First-principles data

Within PBE+D3(BJ), Ga2TeSe (P-3m1) is found to have a calculated band gap of 0.40 eV. In the lab, GaTe0.5Se0.5 (alloy, monoclinic, C2/m) shows a band gap of 1.8 eV (nanostructure, photoluminescence).

Within HSE06@PBE, a nanosheet of rhombohedral Bi₂Se₃ (number of layers: 3) is found to have a CBM depth below vacuum of 4.98 eV.

Within DFT-PBEsol, a neutral Zn(Cd) center (site 2 of 2) in monoclinic CdZn₂O₃ (Cm) (36 atoms per supercell, pure elements as reference) is found to have a defect formation energy of -0.95 eV.

monoclinic MgZn₃Sn₂Si₂N₈ (C2) was studied in vdW-DF2 (remark: doubtful: it includes the strain energy of another functional's geometry), where its mixing enthalpy with respect to I4̄ Mg₂SnSiN₄ and I4̄ Zn₂SnSiN₄ equals -2.696 meV per atom.